Calculated properties

Pb2SeTe in Pmn21, (110) surface, 12.6 Å film
functional: HSEsol
remark: doubtful: the cells may differ in a second way, such as a distortion that only some of them made, so their differences needn't come from the stated change
computed smallest valence-to-conduction band gap at the same k-point: 1.119 eV
experimental value: bulk PbSe0.5Te0.5 (alloy, Fm-3m): band gap = 0.3 eV (300 K, optical gap)

CaLa₂Pd₂(100) surface in P4/mbm, 11.9 Å film
functional: DFT-r2SCAN
density of states within about 0.2 eV of the Fermi energy: 0.944 states/eV per atom

Mg4RhGa in I4/mcm, Cd substituting for Ga, 1 in 4
functional: AM05
density of states within about 0.4 eV of the Fermi energy: 0.393 states/eV per atom

NaCuC₂(110) surface in P4/mmm, 15.8 Å film
functional: DFT-PBEsol
electron affinity χ: 4.14 eV

CsMgTlTe2 in C2/m, (010) surface, 7.0 Å film
functional: AM05
ionization potential: 3.74 eV

CoPt₂Ni₄(11-20) surface in R3m, 6.5 Å film
functional: DFT-PBEsol
computed band gap Eg: 0.00 eV

LiZrSe₂ in P-3m1
functional: r2SCAN+SOC
density of states within about 0.2 eV of the Fermi energy: 0.408 states/eV per atom
mean magnitude of the group velocity on the Fermi surface: 5.133 10⁵ m/s

ZrSnS2Te2 in Cm
functional: DFT-HSE06
computed HOMO-LUMO energy gap ΔEHL: 0.062 eV

Ba₂Cu₄SnGe₃ in P-4m2, Vac_Ge⁰ center (4-fold site), 30-atom cell
functional: DFT-PBEsol
remark: doubtful: it relaxed to a cell whose proportions differ from the given one's by over 8%
density of states within about 0.4 eV of the Fermi energy: 0.522 states/eV per atom

ScNi₄Ga in Cmmm
functional: optPBE-vdW
density of states within about 0.4 eV of the Fermi energy: 0.682 states/eV per atom

rutile VO2 in P42/mnm, S substituting for O, 1 in 16
functional: DFT-PBEsol
density of states within about 0.4 eV of the Fermi energy: 0.540 states/eV per atom
spin polarisation near the Fermi level: 65.43 %
total spin moment ms of the cell: 7.767 μ_B
maximum site-projected spin moment: 0.929 μ_B

Na₂NiO₂ in Cmc2₁, Vac_Ni⁰ center, 30-atom cell
functional: HSEsol
remark: doubtful
computed widest band gap in the vicinity of the Fermi level: 1.164 eV

YbAl3B4O12 in R32, neutral B vacancy (site 1 of 2), 40-atom cell, from the pure elements
functional: DFT-PBEsol
formation enthalpy: 11.22 eV

Ba₈Mg₂InSn in I4/mmm
functional: DFT-PBEsol
E_form: -0.23 eV per atom

BaAlSnH in P3m1
functional: DFT-r2SCAN
E_form: -0.62 eV per atom

NdTiGe in P4/nmm
functional: DFT-PBEsol
net magnetic moment μ: 1.33 μB per atom

BaSrY2O5 in Cm
functional: DFT-r2SCAN
E_form: -3.44 eV per atom

NbSi₇N₈O₄ in P1, close pair
functional: HISS
remark: doubtful
computed widest band gap in the vicinity of the Fermi level: 2.555 eV

orthorhombic GeSe, C_Se center, 1 in 16
functional: mBEEF
remark: doubtful: it includes the strain energy of another functional's geometry
substitutional energy: 3.56 eV

CaBiO3 in R3
functional: DFT (LDA)
remark: doubtful: it includes the strain energy of another functional's geometry
E_form: -2.18 eV per atom

NaYSSe(11-20) surface in R3m, 4.0 Å film
functional: vdW-DF3-opt2
remark: doubtful: it includes the strain energy of another functional's geometry
surface energy per unit area: 0.74 J/m2

LaYBiTe in R3m, Vac_Y⁰ center, 52-atom cell, from the pure elements
functional: DFT-PBEsol
formation enthalpy: 2.13 eV

Zr₄NiCu(100) surface in I422, 6.5 Å film
functional: DFT-HSE06
density of states within about 0.2 eV of the Fermi energy: 0.899 states/eV per atom

reidite (ZrSiO₄) in I4₁/a, As_O center, 1 in 16
functional: r2SCAN+D3(BJ)-ATM
total spin moment ms of the cell: 1 μ_B
maximum site-projected spin moment: 0.330 μ_B